GGA-PBEsol run on cubic Li₂AuSn [F-43m], 8 GPa (remark: without LO-TO splitting) finished: top optical phonon = 395 cm⁻¹
GGA-PBEsol run on tetragonal NiAl (nickel monoaluminide) [P4/mmm], in the unit cell of NiCu (remark: without LO-TO splitting) finished: top optical phonon = 355 cm⁻¹
GGA-PBEsol run on trigonal ordered Mo₀.₅W₀.₅C [P-3m1] (remark: without LO-TO splitting) finished: top optical phonon = 715 cm⁻¹
GGA-PBEsol run on Ta2RuAl5 [P4/mmm] (remark: without LO-TO splitting) finished: top optical phonon = 351 cm⁻¹
r²SCAN run on VTa3N4 [P-6m2] (remark: without LO-TO splitting) finished: top optical phonon = 652 cm⁻¹
LDA run on tetragonal KNaTe [P4/nmm] (remark: without LO-TO splitting) finished: top optical phonon = 194 cm⁻¹
PET-OMAD-S (machine-learned potential) run on w-indium nitride, 3 GPa (remark: without LO-TO splitting) finished: top optical phonon = 573 cm⁻¹ [lab value: InN (F-43m): highest zone-centre phonon = 457 cm⁻¹ (film, Raman scattering)]
r²SCAN run on L12 TaCo₃ (remark: without LO-TO splitting) finished: top optical phonon = 276 cm⁻¹